DFT-PBE gives EuCo5P3 in Cmcm a mass density of 7.65 g/cm^3, a cohesive energy (E_coh) of 4.91 eV/atom and a density of states at the Fermi energy of 0.93 per eV per atom.

r2SCAN+rVV10 gives Cs8Co2Se6I3 in Cm a volume per atom of 40.4 Å3/atom.

DFT (r2SCAN) gives BeAl2S4 in I-4 a mass density of 2.37 g/cm^3, an energy above the lowest-energy combination of other phases of 8 meV atom⁻¹ and a cohesive energy (E_coh) of 4.50 eV/atom.

r2SCAN+rVV10 gives LaAuSn in F-43m a net magnetic moment μ of 0.00 μB per atom.

PET-MAD corrected by r2SCAN, by classical dynamics at 300 K gives TiNb3O6 in R-3 a linear CTE at 300 K (MD, DFT-corrected potential) of 7.0 ppm/°C.

r2SCAN+U gives MnFeIn2O6 in P-6m2 a volume per atom of 11.7 Å3/atom.

TASK gives K2NaYF6 in P2_1/c a computed TASK lowest direct band gap minus fundamental band gap of 0.02 eV.

DFT (r2SCAN) gives Li5Zr6As8 in R-3m a net magnetic moment μ of 0.00 μB per atom.

optB88-vdW predicts that GeTe in Pnma has a volume per atom of 28.1 Å3/atom. Measurements on GeTe (Fm-3m) find a volume of 27.27 Å³/atom (diffraction).

r2SCAN+rVV10 gives Pb2Bi2Te5 in P-3m1 an incompressibility of 34 GPa.

DFT (r2SCAN) gives K4NiO4 in P-1 a net magnetic moment μ of 0.00 μB per atom.

DFT (r2SCAN) gives CsTi2F9 in Imma a formation energy per atom of -3.59 eV/atom.

r2SCAN+rVV10 predicts that LiCdI3 in R3m has an exfoliation energy per unit area of 16.0 meV/Å².

r2SCAN+rVV10 gives Pb6C24ClF11 in P1 a volume per atom of 13.3 Å3/atom.

hybrid DFT (HSE06) gives Cs4Au2O in I-42m a computed minimum direct band gap of 1.61 eV.

DFT (r2SCAN) predicts that YPd2Si in Pnma has a net magnetic moment μ of 0.00 μB per atom.